Simulation summary

Compound  Symmetry  experiment  Functional  Result
Ge3C  Cm  -  PBE  density 5.407 g/cm3; ⟨dNN⟩ 2.068 Å; cell length a 12.10 Å; b-axis lattice constant 3.662 Å; c-axis lattice parameter 10.56 Å; interaxial angle β in the conventional cell 115.1 degrees
ordered TlGaS0.75Se1.25  P3m1, #156  -  PBE+D3(BJ)  density 6.267 g/cm3; ⟨dNN⟩ 2.558 Å; cell length a 3.878 Å; c-axis lattice parameter 32.29 Å; average distance from the Tl site to its 4 nearest neighbors 2.673 Å
GeTi3O8  R3m  -  PBEsol  density 2.035 g/cm3; ⟨dNN⟩ 1.776 Å; cell length a 5.828 Å; c-axis lattice parameter 28.65 Å; average distance from the Ti site to its 4 nearest neighbors 1.801 Å
L12 Pt3Ni  -  -  PBEsol  density 19.13 g/cm3; ⟨dNN⟩ 2.704 Å; cell length a 3.824 Å; average distance from the Ni site to its 12 nearest neighbors 2.704 Å
ordered CdSe0.5Te0.5  P4/mmm, #123  -  r2SCAN  density 6.974 g/cm3; ⟨dNN⟩ 2.949 Å; cell length a 4.170 Å; c-axis lattice parameter 5.908 Å; average distance from the Cd site to its 6 nearest neighbors 2.950 Å
tetragonal SnSrO3  I4/mcm, #140  SnSrO3 (orthorhombic, Pnma): density = 6.56 g/cm³ (powder, X-ray density)  PBE  density 6.163 g/cm3; ⟨dNN⟩ 2.186 Å; cell length a 5.734 Å; c-axis lattice parameter 8.336 Å; average distance from the Sn site to its 6 nearest neighbors 2.081 Å
ordered In0.4Al0.6Sb0.4As0.6  R3m, #160  -  r2SCAN  density 4.689 g/cm3; ⟨dNN⟩ 2.561 Å; cell length a 4.267 Å; c-axis lattice parameter 52.48 Å; average distance from the Sb site to its 4 nearest neighbors 2.696 Å
B2 CsI  -  density = 4.51 g/cm³ (CsCl type), a = 4.56 Å (CsCl type)  PBEsol  density 4.715 g/cm3; ⟨dNN⟩ 3.902 Å; cell length a 4.506 Å; average distance from the Cs site to its 8 nearest neighbors 3.902 Å
CdGe2Cl6  P-3m1, #164  -  rVV10  density 3.371 g/cm3; ⟨dNN⟩ 2.706 Å; cell length a 3.921 Å; c-axis lattice parameter 17.40 Å; average distance from the Cl site to its 3 nearest neighbors 2.706 Å
CuBa2S3  P-6, #174  -  PBE  density 3.380 g/cm3; ⟨dNN⟩ 2.506 Å; cell length a 7.253 Å; c-axis lattice parameter 4.684 Å; average distance from the S site to the atoms in its nearest-neighbour shell 2.215 Å
TlCu2Se2  I4/mmm, #139  a = 3.852 Å (X-ray diffraction)  r2SCAN  density 7.635 g/cm3; ⟨dNN⟩ 2.645 Å; cell length a 3.858 Å; c-axis lattice parameter 14.30 Å; average distance from the Cu site to its 8 nearest neighbors 2.590 Å
gamma-Ge3N4  -  density = 6.57 g/cm³ (γ, spinel), a = 8.213 Å (γ, spinel)  PBEsol  density 6.520 g/cm3; ⟨dNN⟩ 1.925 Å; cell length a 8.233 Å; d_min(Ge–any atom) 1.898 Å
BiPb2PO6  P4/mmm, #123  -  PBEsol  density 8.890 g/cm3; ⟨dNN⟩ 2.079 Å; cell length a 4.231 Å; c-axis lattice parameter 7.828 Å; average distance from the P site to its 2 nearest neighbors 1.581 Å
Cd2ZnO3  P4mm  -  rev-vdW-DF2  density 7.243 g/cm3; ⟨dNN⟩ 2.153 Å; cell length a 4.061 Å; c-axis lattice parameter 9.403 Å; average distance from the Cd site to its 4 nearest neighbors 2.327 Å
Ga2LuLaO6  P4/mmm, #123  -  PBE  density 7.925 g/cm3; ⟨dNN⟩ 2.086 Å; cell length a 5.468 Å; c-axis lattice parameter 3.850 Å; average distance from the Ga site to its 6 nearest neighbors 1.931 Å
BaZnF4  R-3m  -  PBEsol  density 5.198 g/cm3; ⟨dNN⟩ 2.217 Å; cell length a 4.137 Å; c-axis lattice parameter 18.02 Å; average distance from the Zn site to its 8 nearest neighbors 2.311 Å